Task: estimate the a fit to the RPA's screening (on r2SCAN's bands) result for monoclinic Tl2Hg3SeS3 in Cc.
Answer: inverse screening length μ 1.22 Å⁻¹

Q: What does HSE06 give for LuAgTe2 in P3m1?
A: The theoretical band gap is 1.78 eV.

Task: estimate the r²SCAN result for wurtsalt ZnZrN2 in P3m1.
Answer: electron density-of-states effective mass 9.05 m₀, lightest principal electron mass 0.97 m₀, heaviest principal electron mass 12.35 m₀, vertical energy gap from the conduction band edge to the next band up 2.24 eV, valence-band DOS effective mass 1.22 m₀ and lowest hole effective mass in any crystal direction 0.46 m₀

Q: What does r2SCAN, for the best-conducting or the mean polarisation give for cubic Li2PdAl in F-43m?
A: The energy ħω_pl of the lowest plasma resonance (highest-conductivity or mean polarisation) is 7.42 eV.

Task: estimate the r2SCAN, of the electrons alone, at long wavelengths result for monoclinic Ca3AlN3 in P21/c.
Answer: real part of the refractive index 2.298 and linear birefringence 0.041

Task: estimate the r2SCAN+rVV10 result for titanium dioxide-II.
Answer: volume 10.2 A^3/atom
Experiment gives TiO2 (P42/mnm) a volume of 10.39 Å³/atom (300 K, diffraction).

Q: What does r²SCAN give for orthorhombic Ba4Pb3O10 in Cmce?
A: The magnetic moment is 0.00 μB per atom.

Q: What does r2SCAN+rVV10, from the optical spectrum give for hexagonal BaCu2Ga in P63/mmc?
A: The free-carrier plasma frequency ω_p is 5.13 eV.